Calculations on Al3CrO6 (No. 146) with GGA-PBE (remark: doubtful: it includes the strain energy of another functional's geometry) yield a formation energy of -2.75 eV/atom.
With PET-OMAD-S (machine-learned potential), we obtain for ordered YSc0.5In0.5N2 (No. 8) (ε_[100] = -1.5%, uniaxial) an energy relative to the unstrained cell of 2.596 meV/atom and a uniaxial stress, positive in tension of -4.216 GPa.
Calculations on a sheet of InSbSe2Te (on the lattice of BiSbSe2Te) with GGA-PBEsol (remark: without LO-TO splitting) yield a highest zone-center phonon frequency of 187 cm-1.
As measured, ZnSe (F-43m) has a volume of 22.55 Å³/atom (diffraction). With LDA, we obtain for ZnSe (No. 129) a volume of 20.5 Å³/atom.